First-principles data

LDA gives monoclinic NbTeS4 (space group C2/m) an average volume per atom of 21 Å3/atom.

HSE06 gives trigonal CsMgSbBr6 (space group P312) (under 6 GPa) an average volume per atom of 31 Å3/atom.

MACE-MPA-0+D3(BJ) (machine-learned potential) gives rhombohedral In4Se3S (space group R3m) an average volume per atom of 29 Å3/atom.

BEEF-vdW gives Hf2TiSiO8 (space group Cmm2) an average volume per atom of 11 Å3/atom.

HSE03 predicts that orthorhombic Ba2La2AsP (space group Imma) has an average volume per atom of 33 Å3/atom.

Stillinger-Weber (force field) predicts that monoclinic Cd5ZnS4Te2 (space group Cm) has an average volume per atom of 27 Å3/atom.

AM05 predicts that cubic ZrRuFeSi (space group F-43m) has an average volume per atom of 14 Å3/atom.

HSE06 gives Pb6SSe5 (space group C2/m) (+0.5% biaxial strain in the (100) plane) an average volume per atom of 29 Å3/atom.

PBEsol predicts that orthorhombic V3Al4 (space group Immm) has an average volume per atom of 14 Å3/atom.

r2SCAN predicts that rhombohedral Sc2Ru3Ni (space group R-3m) has an average volume per atom of 15 Å3/atom.

r2SCAN predicts that Rh2PdZn3 (space group P4/mmm) (at 8 GPa) has an average volume per atom of 13 Å3/atom.

MACE-MPA-0 (machine-learned potential) predicts that cubic ZnSn (space group Pm-3m) has an average volume per atom of 22 Å3/atom.

r²SCAN+D3(BJ)-ATM predicts that PdCu (space group R-3m) has an average volume per atom of 13 Å3/atom. Measurements on PdCu (Pm-3m) find a volume of 13.34 Å³/atom (diffraction).

HSE06 gives LiCa2BiO (space group P4/mmm) an average volume per atom of 20 Å3/atom.

MACE-MPA-0 (machine-learned potential) gives Na2InGaS4 (space group I-4) an average volume per atom of 25 Å3/atom.

HSE06+D3(BJ) predicts that monoclinic ZrSn2S2Se4 (space group C2/m) has an average volume per atom of 24 Å3/atom.

LDA predicts that rhombohedral NaCa2AgBr6 (space group R3) has an average volume per atom of 28 Å3/atom.

PET-OMAD-S (machine-learned potential) gives monoclinic MgZnCdSe2Te (space group Cm) an average volume per atom of 27 Å3/atom.

r²SCAN+rVV10 gives SbNbO4 (space group I41/a) an average volume per atom of 13 Å3/atom. In the lab, SbNbO4 (Pna21) shows a volume of 13.47 Å³/atom (diffraction).

HSE06 gives RhAu2Zn3 (space group P4/mmm) an average volume per atom of 15 Å3/atom.

LDA gives TiPtS2Se2 (space group P-3m1) an average volume per atom of 18 Å3/atom.

PBEsol predicts that trigonal HfZr2SiC4 (space group P3m1) (+1.5% isotropic strain within the (11-20) plane) has an average volume per atom of 15 Å3/atom.

SevenNet-l3i5 (machine-learned potential) gives rhombohedral MgZn4Se2Te3 (space group R3m) an average volume per atom of 28 Å3/atom.

LDA predicts that Cs2H2FCl3 (space group Fmm2) has an average volume per atom of 25 Å3/atom.

revPBE0 gives cubic RbCs2As (space group Fm-3m) an average volume per atom of 45 Å3/atom.

HSE06 predicts that trigonal Ga3AsSb2 (space group P3m1) (under 2 GPa) has an average volume per atom of 26 Å3/atom.

r2SCAN predicts that trigonal Pt3Ag2Cu (space group P-3m1) (-1% uniaxial strain parallel to [11-20]) has an average volume per atom of 15 Å3/atom.

PBEsol predicts that tetragonal TiHg (space group P4/nmm) has an average volume per atom of 18 Å3/atom. As measured, TiHg (P4/mmm) has a volume of 18.29 Å³/atom (diffraction).

r²SCAN+rVV10 predicts that monoclinic V5Mo (space group C2/m) has an average volume per atom of 14 Å3/atom.

r2SCAN gives Pb5SnS5Te (space group P3m1) an average volume per atom of 29 Å3/atom.

PET-OMAD-S (machine-learned potential) gives Zr2InMg (space group P4/mmm) an average volume per atom of 21 Å3/atom.

PBEsol predicts that orthorhombic NiSi2P3 (space group Imm2) has an average volume per atom of 17 Å3/atom.